Simulation summary

compound & space group & system & theory & remark & result & experiment \\
\hline
SbNO & Cc & +0.5% biaxial strain in the (001) plane & DD-r2SCANH & - & computed E_gap 3.7 eV & - \\
ordered Ga0.2Al0.8As0.4Sb0.6 & No. 119 & - & TM & - & V/N 26 Å3/atom & - \\
VTi2Si3 & No. 38 & at a pressure of 8 GPa & DFT (PBEsol) & without LO-TO splitting & ω_max(Γ) 438 cm^-1 & - \\
ordered K0.5Rb0.5ClF & No. 63 & - & r2SCAN+D4 & - & ΔHf -2.0 eV per atom & - \\
Mg4S2SeTe & Cm & - & DFT (PBEsol) & - & lowest zone-center optical phonon frequency (negative if imaginary) 46.70 cm^-1 & - \\
AuKRbAs & No. 11 & - & r2SCAN+D3(BJ)-ATM & - & computed lowest direct band-gap energy E_dir 1.210 eV & - \\
ordered Ge0.9Si0.1 & No. 82 & - & HSE03 & - & mh* (harmonic average over directions) 0.084 mₑ & - \\
ordered Hf2In0.5Al0.5 & No. 187 & - & DFT (PBEsol) & - & ΔHf -0.2 eV per atom & - \\
MgK2SiS4 & No. 121 & - & DFT (PBEsol) & without LO-TO splitting & ω_max(Γ) 504 cm^-1 & - \\
HfZr2GeO8 & P2/m & on the lattice of HfTi2GeO8 & MS2 & - & computed E_gap 3.3 eV & - \\
PbCl4 & No. 15 & - & rVV10 & - & V/N 29 Å3/atom & volume = 30.40 Å³/atom (150 K, diffraction) \\
RuZr2Si2 & No. 71 & - & r2SCAN+rVV10 & - & density of electronic states g(E) within roughly 0.2 eV on either side of the Fermi level 0.514 states/eV per atom & - \\
SnCa2Te3 & No. 71 & - & DFT-LDA & - & ΔHf -1.2 eV per atom & - \\
Ti4Mg2CN & No. 164 & - & optB86b-vdW & - & V/N 15 Å3/atom & - \\
TlGa3InSb5 & No. 160 & - & r2SCAN meta-GGA & - & crystallographic density Dx 5.945 g/cm^3; average nearest-neighbor distance 2.697 Å; cell parameter a 4.473 Å; unit-cell edge length c 55.00 Å; average distance from the Tl site to its 4 nearest neighbors 2.831 Å & - \\
ordered HgS0.8Se0.2 & No. 44 & - & r2SCAN meta-GGA & - & lowest zone-center optical phonon frequency (negative if imaginary) 16.61 cm^-1 & - \\
Al2MgSeSTe2 & No. 1 & - & MACE-MPA-0 (machine-learned potential) & without LO-TO splitting & ω_max(Γ) 378 cm^-1 & - \\
Bi2Pt2Pd & No. 166 & - & SevenNet-0 (machine-learned potential) & - & V/N 22 Å3/atom & - \\
SrLi2GeSe2S2 & No. 42 & - & DFT (PBEsol) & - & me* 0.40 mₑ & - \\
BiTaGa2O8 & No. 65 & at the lattice parameters of Ga2TaSbO8 & r2SCAN meta-GGA & doubtful & static dielectric constant 21 & - \\
FeCaOS & No. 36 & - & DFT (PBEsol) & - & V/N 16 Å3/atom & FeCaOS (P63mc): volume = 17.29 Å³/atom (293 K, diffraction) \\
Ag3CuRb2Fr2Te4 & No. 8 & - & SCAN+rVV10 & doubtful: it includes the strain energy of another functional's geometry & mixing energy relative to FrRbAg2Te2 and FrRbCu2Te2 in the P-3m1 structure 8.761 meV/atom & - \\
Sn3SSe3Te2 & No. 156 & at the lattice parameters of Pt3SSe3Te2 & HSE12s+SOC & - & computed E_gap 0.0 eV & - \\
In2CuAgTe4 & No. 82 & - & r2SCAN meta-GGA & - & cell parameter a 6.355 Å; unit-cell edge length c 12.73 Å; crystallographic density Dx 5.886 g/cm^3; average nearest-neighbor distance 2.674 Å & - \\
ordered Ga0.8Al0.2P0.2As0.8 & No. 160 & under biaxial strain of -0.75% in the (0001) plane & DFT (PBEsol) & - & strain energy 1.313 meV/atom; average in-plane stress (σxx + σyy)/2 (tensile > 0) -1.280 GPa & - \\
CuNaF2 & No. 194 & - & DFT (PBEsol) & - & V/N 11 Å3/atom & - \\
InBa2PO6 & No. 225 & at the lattice parameters of Ba2InSbO6 & SevenNet-0 (machine-learned potential) & without LO-TO splitting & ω_max(Γ) 516 cm^-1 & - \\
Ta2CuSb3 & No. 115 & - & PET-OMat-S (machine-learned potential) & - & bulk modulus B 123 GPa & - \\
OsMn2Si & No. 216 & - & DFT (PBEsol) & not the ground state & magnetic moment per atom 0.5 Bohr magnetons per atom & - \\
SnVS2Te2 & No. 156 & - & rVV10 & - & lowest zone-center optical phonon frequency (negative if imaginary) 23.85 cm^-1 & - \\
LaYSbBi & Cm & - & DFT (PBEsol) & - & density of electronic states g(E) within roughly 0.4 eV on either side of the Fermi level 0.193 states/eV per atom & - \\
Hf4SbC2As & No. 187 & - & MACE-MPA-0 (machine-learned potential) & - & elastic stiffness coefficient c44 109.7 GPa; isotropic Poisson ratio (VRH) 0.276; vL (polycrystal) 4.925 km/s; aggregate shear-wave velocity VS 2.741 km/s; Debye temperature from elastic wave velocities 356.5 K & - \\